Calculated properties

Al4PAs3 (P3m1); DFT (r2SCAN) (remark: doubtful: it includes the strain energy of another functional's geometry); formation energy -0.65 eV/atom
MnP-type iron monoarsenide (Pnma, orthorhombic); DFT-PBE (remark: doubtful); density of states within about 0.2 eV of the Fermi level 0.299 states/eV per atom
K$_{2}$Na$_{3}$Ag$_{3}$Se$_{4}$ (Cm, monoclinic), (001) plane strained biaxially by +1%; DFT-PBE; volume 29.3 Å³/atom
MgO (magnesium monoxide), external pressure of 5 GPa; hybrid DFT (HSE06); calculated band gap 6.79 eV; vs experimental value: MgO (Fm-3m) at ambient pressure: band gap = 7.7 eV (direct, optical)
FeAsCl (Pmn21); DFT (r2SCAN); calculated band gap 0.72 eV
NbTiSi4 (Amm2); PET-OMat-S (machine-learned potential); bulk modulus 144 GPa
ordered Ga$_{0.25}$Al$_{0.75}$N (P3m1, trigonal), +0.8% [0001] uniaxial strain; DFT (LDA); lattice constant a 3.105 Å; lattice constant c 10.09 Å; density 4.074 g/cm³; mean distance to the nearest neighbour 1.892 Å; shortest distance from Al to its first shell of neighbours 1.887 Å; longest distance from Al to its first shell of neighbours 1.896 Å
Mg$_{3}$Pd$_{3}$As$_{4}$ (P-43m, cubic), in the Mg$_{3}$Cu$_{3}$As$_{4}$ lattice; AM05; calculated band gap 0.00 eV
Sn$_{3}$S$_{4}$Se$_{2}$, sheet, uniaxially strained in-plane by -0.75%, normal to a shortest lattice vector; PBE+D3; mean electron effective mass 0.34 m_e
PbGeSi$_{2}$O$_{8}$ (P3m1, trigonal); HSE06@PBE; calculated smallest direct gap 3.220 eV
BaPd$_{2}$P$_{2}$ (P4/mmm, tetragonal), external pressure of 0.5 GPa; CHGNet 0.3.0 (machine-learned potential); lowest optical phonon at the zone centre (negative if imaginary) -86.35 cm⁻¹
CsRbMg$_{2}$Br$_{6}$ (P-6m2, hexagonal); DFT-PBE; volume 34.2 Å³/atom
cubic perovskite AlBiO$_{3}$ (Pm-3m, cubic); DFT (LDA); volume 10.4 Å³/atom
TaNbC (P3m1, trigonal), 33% unlike-species pairs, P3m1 ordering; DFT-PBE; density of states within about 0.4 eV of the Fermi level 0.375 states/eV per atom
GaB$_{3}$N$_{2}$P$_{2}$ (Imm2, orthorhombic), ε$_{biax}$ = +1.6% in the (010) plane, all other strains zero; PBE+D3(BJ) (remark: without LO-TO splitting); highest zone-center phonon frequency 1157 cm-1
MoC2 (I4/mmm); DFT-PBE; lowest optical phonon at the zone centre (negative if imaginary) -75.50 cm⁻¹
ordered Zr$_{0.4}$Ti$_{0.6}$N (I4/mmm, tetragonal); RPBE; volume 11.0 Å³/atom
CsVMo$_{2}$O$_{8}$ (P-3m1, trigonal), external pressure of 4 GPa; PW91; largest spin moment on one atom 1.536 μB
purple plague (gold dialuminide); DFT-PBEsol; lattice constant a 6.001 Å; density 7.711 g/cm³; mean distance to the nearest neighbour 2.599 Å; vs experimental value: a = 5.995 Å (C1), density = 7.71 g/cm³ (fcc, X-ray density from lattice constant)
NaBiHf$_{2}$O$_{6}$ (P4mm, tetragonal); DFT-PBE; lowest optical phonon at the zone centre (negative if imaginary) -59.13 cm⁻¹; mean electronic relative permittivity 4.785; long-wavelength refractive index (mean over directions) 2.188; birefringence (extraordinary less ordinary index) -0.034
ScCu2AlO4 (P-3m1), on the lattice of ScCu2GaO4; LDA+U; calculated smallest direct gap 2.739 eV
hcp aluminium (P6$_{3}$/mmc, hexagonal); EAM (force field) (remark: without LO-TO splitting); highest zone-center phonon frequency 290 cm-1
Li$_{2}$FeTe$_{2}$ (P-4m2, tetragonal), (001) plane strained biaxially by -1%; DFT (LDA) (remark: not the ground state); density of states within about 0.2 eV of the Fermi level 0.957 states/eV per atom; spin polarisation near the Fermi level -96.17 %; largest spin moment on one atom 3.139 μB
ordered GaP$_{0.5}$As$_{0.5}$ (Pm, monoclinic), (010) plane strained biaxially by +1.2%; DFT-PBE; calculated band gap 0.47 eV; vs experimental value: unstrained GaP0.5As0.5 (alloy, F-43m): band gap = 2.0 eV (300 K)
GeHf3O8 (Amm2); MACE-MPA-0 (machine-learned potential); formation energy -3.17 eV/atom
ZrGeO4 (Pmmn); DFT (LDA); calculated band gap 1.29 eV
δ3-molybdenum mononitride, (0001) plane strained biaxially by -1.2%; DFT-PBE; strain normal to the (0001) plane 0.723 %
HfZrSnS$_{6}$ (P3m1, trigonal), (0001) plane strained biaxially by +2%; HSE06@PBE; calculated smallest direct gap 2.531 eV
Cr$_{3}$B$_{4}$ (Immm, orthorhombic), ε$_{biax}$ = +2% in the (001) plane, all other strains zero; PET-MAD-S 1.6 (machine-learned potential); energy relative to the unstrained cell 11.86 meV/atom; mean in-plane stress, positive in tension 11.66 GPa
NaSrHg$_{2}$ (Fm-3m, cubic); DFT-PBEsol; volume 27.7 Å³/atom
Hf$_{6}$AlBSb (P-6, hexagonal); PET-OMat-S (machine-learned potential) (remark: without LO-TO splitting); highest zone-center phonon frequency 499 cm-1
LuOs$_{2}$Si$_{2}$ (I4/mmm, tetragonal), in the LaOs$_{2}$Si$_{2}$ lattice; DFT (LDA); density of states within about 0.2 eV of the Fermi level 0.637 states/eV per atom